DFT results

Within DFT (r2SCAN), rhombohedral LiLa2NbO6 in No. 146 (remark: doubtful) is found to have a mean atomic volume of 13 Å^3/atom.
cubic Be5Fe in No. 216 (-3% uniaxial strain along [001]) was studied in DFT (r2SCAN), where its mean atomic volume equals 8 Å^3/atom.
Within DFT (PBEsol), KNCO in R3m is found to have a mean atomic volume of 20 Å^3/atom.
Within DFT (r2SCAN), InGa6P3Sb4 in R3m is found to have a mean atomic volume of 26 Å^3/atom.
Within rVV10, rhombohedral C4Cl3CoO4Si in No. 146 (-1.5% uniaxial strain along [11-20]) is found to have a mean atomic volume of 19 Å^3/atom.
1T-HfSe2 was studied in HSE06+D3, where its mean atomic volume equals 26 Å^3/atom.
Within MACE-MPA-0 (machine-learned potential), Co2Cu5Al in R-3m is found to have a mean atomic volume of 12 Å^3/atom.
Within r2SCAN+rVV10, Pb2Li2STeF2 in P4mm is found to have a mean atomic volume of 20 Å^3/atom.
1T-TaS2 in P-3m1 was studied in optB88-vdW, where its mean atomic volume equals 19 Å^3/atom. Experimentally, TaS2 (Fmm2) has a volume of 35.06 Å³/atom (diffraction).
orthorhombic In3Ga2As3Sb2 in No. 44 was studied in TM, where its mean atomic volume equals 28 Å^3/atom.
Within DFT (PBEsol), Cr2B in Fddd (+2.4% biaxial strain in the (001) plane) is found to have a mean atomic volume of 9 Å^3/atom. When unstrained Cr2B (I4/mcm) is measured, the volume is 9.67 Å³/atom (diffraction).
Within CHGNet 0.3.0 (machine-learned potential), orthorhombic TiSiGe in No. 38 (-1.5% biaxial strain in the (010) plane) is found to have a mean atomic volume of 15 Å^3/atom.